With LDA, we obtain for the (100) surface of AlSb (space group I-4m2) (5.5 Å film) a density of states within about 0.2 eV of the Fermi level of 0.321 states/eV per atom. With r²SCAN, we obtain for the (110) surface plane of tetragonal ordered Hf0.5Ti0.5N (space group P4/mmm, No. 123) (6.6 Å film) a density of states within about 0.2 eV of the Fermi level of 0.419 states/eV per atom. Calculations on the (10-10) surface plane of trigonal W2Mo (space group P-3m1, No. 164) (3.8 Å film) with PBE yield a theoretical band gap of 0.00 eV. Calculations on the (111) surface plane of cubic AuBi2 (space group Fm-3m, No. 225) (12.3 Å film) with PBE yield a work function of 4.00 eV. With HSEsol, we obtain for the (100) surface plane of tetragonal Ga2AlAs3 (space group I-4m2, No. 119) (6.1 Å film) an ionization potential of 5.62 eV. Calculations on Ni2TlSe2 (space group I4/mmm) with PBEsol yield a density of states within about 0.4 eV of the Fermi level of 0.936 states/eV per atom. When Bi2OS2 (P4/nmm) is measured, the optical gap is 0.99 eV (from a Tauc plot that assumes a direct transition, at an unstated temperature, by diffuse reflectance, on a powder). Calculations on a 2D slab of tetragonal Bi2OS2 (space group P4/nmm, No. 129) (2 layers) with HSE06@PBE yield a theoretical smallest direct gap of 1.071 eV. With HSE06, we obtain for a 2D slab of Si3H (with Br for the outermost H) a theoretical smallest direct gap of 2.221 eV. Calculations on a neutral vacancy on the oxygen sublattice (12-fold site) in trigonal LaLuO3 (lanthanum lutetium oxide) (space group P-3m1, No. 164) (30-atom cell, from the pure elements) with SevenNet-0 (machine-learned potential) yield a formation energy of 6.16 eV. Calculations on the (10-10) surface plane of hexagonal ordered Sn0.5Ge0.5 (space group P6_3/mmc, No. 194) (10.1 Å film) with r2SCAN+SOC yield a density of states within about 0.2 eV of the Fermi level of 0.389 states/eV per atom. With PBE+D3(BJ), we obtain for tetragonal CuSnO2 (space group P4mm, No. 99) a volume of 15.3 Å³ per atom. With PBE+D3(BJ), we obtain for the (010) surface plane of monoclinic ordered Ga0.4Al0.6Sb (space group Cm, No. 8) (6.6 Å film) (remark: doubtful: the gap is so narrow that the bands may be crossed or inverted) a theoretical band gap of 0.09 eV. Calculations on the (11-20) surface plane of rhombohedral ZnSiN2 (zinc silicon nitride) (space group R3m, No. 160) (9.3 Å film) with r²SCAN (remark: doubtful: it includes the strain energy of another functional's geometry) yield a surface energy of 1.19 J/m². Calculations on tetragonal Hf2RuNi (space group P4/mmm, No. 123) with MACE-MPA-0 (machine-learned potential) yield a shear modulus (Hill average) of 49.86 GPa, a Young's modulus (Hill average) of 135.1 GPa, an elastic constant C11 of 247.9 GPa, an elastic constant C12 of 116.0 GPa, an elastic constant C13 of 123.0 GPa and an elastic constant C33 of 189.0 GPa. With PBEsol, we obtain for the (110) surface plane of tetragonal RuCo3Al4 (space group P4/mmm, No. 123) (6.1 Å film) a density of states within about 0.2 eV of the Fermi level of 1.025 states/eV per atom. Calculations on a sheet of CoTe2 (space group P-3m1) (3 layers) with PBE+D2 yield a density of states within about 0.2 eV of the Fermi level of 0.589 states/eV per atom.